Computed values

Measurements on unstrained AgAlS2 (I-42d) find a volume of 20.80 Å³/atom (diffraction). When chalcopyrite AgAlS2 (space group #122) (-1.2% biaxial strain in the (110) plane) is calculated with hybrid DFT (HSE06), the volume is 21.1 Å^3/atom.

We ran DFT (r2SCAN) on stannite Cu2ZnSnSe4 (+2% biaxial strain in the (110) plane) and found that its (110) out-of-plane strain is -1.495 %.